First-principles data

H₂Hf₂Pd (space group I4/mmm)
functional: PBEsol
volume: 12.2 Å³ per atom

H₂SSeY₂ (space group P3̄m1)
functional: PBEsol
volume: 15.3 Å³ per atom

ordered Cu₄Si₀.₅Ge₀.₅ (space group P4/m)
functional: PBEsol
volume: 11.7 Å³ per atom

CrN₂Ni (space group I4̄2d)
functional: SevenNet-l3i5 (machine-learned potential)
volume: 10.2 Å³ per atom

HfSTe₅Zr₂ (space group Cm)
functional: rev-vdW-DF2
volume: 28.9 Å³ per atom

Cr₃P₃Ta₂Ti (space group Amm2)
functional: HSE06
volume: 12.8 Å³ per atom

CoFe₈PdPt₆ (space group P1̄)
functional: EAM (force field)
volume: 12.6 Å³ per atom

BaBiCu (space group I4₁md)
functional: r2SCAN
volume: 30.8 Å³ per atom
experiment: BaBiCu (P63/mmc): volume 30.43 Å³/atom (diffraction)

Ca2CuAgTe2F2 (space group P-4m2)
functional: PET-MAD-S 1.6+D3(BJ) (machine-learned potential)
volume: 19.6 Å³ per atom

AlN₅Sc₃Y (space group Imm2)
functional: HSE06
volume: 11.5 Å³ per atom

Fe5CoPd4 (space group Pmmm)
functional: PET-OMat-S (machine-learned potential)
volume: 13.3 Å³ per atom

BaGePRh₂ (space group I4mm)
functional: r²SCAN+D3(BJ)-ATM+SOC
volume: 20.6 Å³ per atom